First-principles data

compound; space group; case; observed; theory; remark; result
Sr2ThCu2S5; C2/m; -; -; rev-vdW-DF2; -; hole mass (harmonic mean over directions) 0.680 m_e
Ba3LaO4; C2/m; -3% biaxial strain in the (001) plane; -; SevenNet-0 (machine-learned potential); -; lowest optical phonon at the zone centre (negative if imaginary) 57.46 cm⁻¹
CsNa2Sb; Fm-3m; -; -; AM05; -; formation energy -0.34 eV per atom
Zn2SnGeAs4; I-4; -; -; PBEsol; -; formation energy -0.13 eV per atom
In2Ga2AsSb2P; Pm; -; -; HISS; -; calculated band gap 0.55 eV
Re2FeSn3; Cmmm; -; -; optB86b-vdW+SOC; -; "density of states within about 0.2 eV of the Fermi level 0.717 states/eV per atom; largest spin moment on one atom 2.028 μB; largest orbital moment on one atom, in size 0.103 μB"
Ir2B; Pnnm; -; -; r2SCAN; -; formation energy -0.07 eV per atom
LiAgCu; P3m1; in the unit cell of PdAgCu; -; HSE06; -; calculated band gap 0.00 eV
Ag5Pt; Pmmm; -; -; EAM (force field); -; "shear modulus (Hill average) 37.03 GPa; Young's modulus (Hill average) 100.4 GPa; Poisson's ratio (Hill average) 0.356; longitudinal speed of sound in a polycrystal 3.643 km/s; transverse speed of sound in a polycrystal 1.724 km/s; elastic Debye temperature 227.7 K"
NbAu2; P6/mmm; -; a = 4.61, c = 2.72 Å (diffraction); r2SCAN; -; "lattice constant a 4.662 Å; lattice constant c 2.743 Å; density 15.66 g/cm³; mean distance to the nearest neighbour 2.709 Å; shortest distance from Nb to its first shell of neighbours 2.743 Å; longest distance from Nb to its first shell of neighbours 3.021 Å"
Li5PS; P4/mmm; -; -; r2SCAN; -; mean electron effective mass 0.51 electron masses
LaAlB2O6; R-3; -; -; r2SCAN+D3(BJ)-ATM; without LO-TO splitting; highest zone-center phonon frequency 1271 cm⁻¹
MnAl2; P4/mmm; on the lattice of MnGa2; -; r2SCAN; -; lowest optical phonon at the zone centre (negative if imaginary) 211.4 cm⁻¹
zinc-blende AlSb; -; uniaxial strain ε = +1% along [110]; unstrained AlSb (F-43m): highest zone-centre phonon 319 cm⁻¹ (infrared reststrahlen reflectivity); HSE06; without LO-TO splitting; highest zone-center phonon frequency 320 cm⁻¹
ordered GaAs0.4Sb0.6; R-3m; -; -; MACE-MPA-0 (machine-learned potential); -; volume 21.9 Å³ per atom
Pd2Ag2Ga; Fmmm; -; -; HSE06; -; calculated band gap 0.00 eV